First-principles data

orthorhombic Ni3CoV4Si4 (Pmm2, No. 25) / LDA / density of states within about 0.4 eV of the Fermi level 0.671 states/eV per atom
orthorhombic Na2SeO4 (Cmcm, No. 63) / GGA-PBEsol / density 3.205 g/cm³ / mean distance to the nearest neighbour 1.851 Å / lattice constant a 5.930 Å / lattice constant b 9.307 Å / lattice constant c 7.095 Å / mean distance from the Se site to its 4 nearest neighbours 1.665 Å [experimental value: Na2SeO4 (Fddd): density = 3213 kg/m³ (290 K)]
orthorhombic Al4NiPt2Ru (Cmmm, No. 65), +2% biaxial (010) strain at constant perpendicular cell length / r²SCAN / density of states within about 0.2 eV of the Fermi level 0.383 states/eV per atom / energy relative to the unstrained cell 13.56 meV/atom / mean in-plane stress, positive in tension 7.654 GPa
tetragonal FeCuLuBaO5 (P4mm, No. 99), +0.75% [110] uniaxial strain / GGA-PBEsol (remark: not the ground state) / volume 12.2 Å³ per atom [experimental value: unstrained FeCuLuBaO5 (P4mm): volume = 12.58 Å³/atom (diffraction)]